Simulation summary

* CuLaS$_{2}$ [#14]: DFT-HSE06 calculated least direct gap 2.19 eV, calculated band gap with spin-orbit coupling 2.18 eV
* Al$_{2}$MoTi$_{3}$ [#164], (11$\bar{2}$0) surface plane: DFT-r2SCAN surface energy 2.31 J/m2
* Cu$_{3}$KO$_{4}$ [#65]: DFT-r2SCAN shear modulus 32 GPa, Young's modulus 81 GPa
* CuSn2Sb3 [I-4m2]: r2SCAN+rVV10 volume 31.6 Å³/atom
* Se$_{4}$TaTi [#10]: r2SCAN+D4 density 6.71 g/cm³, energy above competing phases 4 meV/atom, states at Fermi level 0.38 per eV per atom
* rock-salt MgTe: r2SCAN+rVV10 volume 26.0 Å³/atom [experiment: MgTe (P63mc): volume = 32.42 Å³/atom (diffraction)]
* SbSi$_{2}$Ti$_{5}$ [#140], (1 1 4) surface plane: DFT-PBEsol surface energy 2.03 J/m2
* O$_{5}$RbTl$_{3}$ [#62]: DFT-HSE06 calculated band gap 1.16 eV